Simulation summary

We ran LDA on W (Im3̄m) and found that its cell volume per atom is 15.5 Å^3/atom. As measured, it has a volume of 15.85 Å³/atom (diffraction). When LiF (lithium fluoride) (Fm3̄m) (+1% biaxial strain in the (111) plane) is calculated with PET-MAD-S 1.6 (machine-learned potential), the cell volume per atom is 8.2 Å^3/atom. Measurements on unstrained LiF (Fm-3m) find a volume of 8.17 Å³/atom (diffraction). When AlB2-type ZrB₂ (P6/mmm) (-1% biaxial strain in the (10-10) plane) is calculated with GGA-PBEsol, the cell volume per atom is 9.9 Å^3/atom. Experiment gives unstrained ZrB2 (P6/mmm) a volume of 10.18 Å³/atom (diffraction). When NaSbF6 (Fm-3m) (at 2.5 GPa) is calculated with r²SCAN (remark: doubtful), the cell volume per atom is 16.5 Å^3/atom. In the lab, NaSbF6 (Fm-3m) at ambient pressure shows a volume of 17.13 Å³/atom (diffraction). When scheelite-type PbWO₄ (I4₁/a) is calculated with GGA-PBEsol, the cell volume per atom is 14.8 Å^3/atom. In experiments on PbWO4 (I41/a), the volume is 14.91 Å³/atom (1 K, diffraction). We ran GGA-PBEsol on C15 YAl₂ and found that its cell volume per atom is 19.8 Å^3/atom. We ran LDA on hexagonal K₃Sb and found that its cell volume per atom is 38.8 Å^3/atom. Experiment gives it a volume of 42.02 Å³/atom (diffraction). We ran PBEsol+SOC on bcc Rb and found that its cell volume per atom is 86.2 Å^3/atom. As measured, it has a volume of 88.70 Å³/atom (90 K, diffraction). We ran PET-OMAD-S (machine-learned potential) on MgHgSeTe (R3m) and found that its cell volume per atom is 30.5 Å^3/atom. When ZnGeN2 (R-3m) (+0.5% biaxial strain in the (0001) plane) is calculated with GGA-PBEsol, the cell volume per atom is 9.6 Å^3/atom. Experiment gives unstrained ZnGeN2 (Pna21) a volume of 11.40 Å³/atom (diffraction). When rock-salt ScS (Fm3̄m) is calculated with RPBE, the cell volume per atom is 18.3 Å^3/atom. When it is measured, the volume is 17.23 Å³/atom (diffraction). When RbO2 (I4/mmm) is calculated with PET-OMAD-S (machine-learned potential), the cell volume per atom is 18.9 Å^3/atom. When it is measured, the volume is 21.23 Å³/atom (diffraction). We ran GGA-PBEsol on osbornite (TiN) (at 4.5 GPa) and found that its cell volume per atom is 9.2 Å^3/atom. Experiment gives TiN (Fm-3m) at ambient pressure a volume of 9.49 Å³/atom (diffraction). When L10 PtZn (at 7.5 GPa) is calculated with r²SCAN, the cell volume per atom is 13.7 Å^3/atom. Experimentally, PtZn (P4/mmm) at ambient pressure has a volume of 14.40 Å³/atom (diffraction). We ran GGA-PBE on Hf₂ZrC₂N (P3̄m1) and found that its cell volume per atom is 12.5 Å^3/atom. We ran GGA-PBEsol on LiBGeO₄ (I4̄) (at 6 GPa) and found that its cell volume per atom is 9.5 Å^3/atom. Experiment gives LiBGeO4 (I-4) at ambient pressure a volume of 9.99 Å³/atom (diffraction). When L12 ScPt3 (Pm-3m) is calculated with GGA-PBE, the cell volume per atom is 16.1 Å^3/atom. In the lab, it shows a volume of 15.45 Å³/atom (diffraction). We ran PET-OMat-S (machine-learned potential) on ScAuGe (scandium gold germanide) (P6₃mc) (-3% biaxial strain in the (0001) plane) and found that its cell volume per atom is 18.3 Å^3/atom. When unstrained ScAuGe (P63mc) is measured, the volume is 18.34 Å³/atom (diffraction). When Zr₃CN₂ (P3̄m1) is calculated with GGA-PBEsol, the cell volume per atom is 12.1 Å^3/atom. When rock-salt ZrC is calculated with WC, the cell volume per atom is 12.8 Å^3/atom. Measurements on ZrC (Fm-3m) find a volume of 12.98 Å³/atom (298 K, diffraction). We ran GGA-PBE on B1 ScN and found that its cell volume per atom is 11.4 Å^3/atom. In the lab, ScN (Fm-3m) shows a volume of 11.46 Å³/atom (diffraction). When rock-salt BaTe (Fm-3m) is calculated with PBE+D3(BJ), the cell volume per atom is 42.5 Å^3/atom. Experiment gives it a volume of 42.62 Å³/atom (diffraction). When InAl₃P₄ (indium aluminum phosphide) (P4̄m2) is calculated with GGA-PBEsol, the cell volume per atom is 21.6 Å^3/atom. When face-centered cubic Rh (at 5 GPa) is calculated with MEAM (force field), the cell volume per atom is 13.5 Å^3/atom. As measured, Rh (Fm-3m) at ambient pressure has a volume of 13.75 Å³/atom (diffraction). When ScCuS₂ (scandium copper sulfide) (P3m1) is calculated with GGA-PBE, the cell volume per atom is 18.4 Å^3/atom. Experiment gives ScCuS2 (P3m1) a volume of 18.40 Å³/atom (diffraction). We ran PET-OMAD-S (machine-learned potential) on TaNbP₂ (tantalum niobium phosphide) (P4/mmm) and found that its cell volume per atom is 15.8 Å^3/atom. We ran GGA-PBEsol on TaNbMo intermetallic (I4mm) and found that its cell volume per atom is 16.7 Å^3/atom. When C54 TiSi₂ (Fddd) (-0.75% uniaxial strain along [010]) is calculated with GGA-PBEsol, the cell volume per atom is 13.7 Å^3/atom. Measurements on unstrained TiSi2 (Fddd) find a volume of 14.14 Å³/atom (diffraction). We ran GGA-PBEsol on fcc Ca (Fm3̄m) and found that its cell volume per atom is 40.6 Å^3/atom. As measured, it has a volume of 43.63 Å³/atom (299 K, diffraction). When alpha-Sn (+1.5% biaxial strain in the (110) plane) is calculated with r²SCAN, the cell volume per atom is 36.2 Å^3/atom. In experiments on unstrained Sn (Fd-3m), the volume is 34.19 Å³/atom (diffraction). We ran PBEsol+SOC on zinc-blende ZnSe (F4̄3m) (at 1 GPa) and found that its cell volume per atom is 22.1 Å^3/atom. Experimentally, ZnSe (F-43m) at ambient pressure has a volume of 22.76 Å³/atom (diffraction). We ran r²SCAN on MoAg2 (Immm) and found that its cell volume per atom is 16.6 Å^3/atom.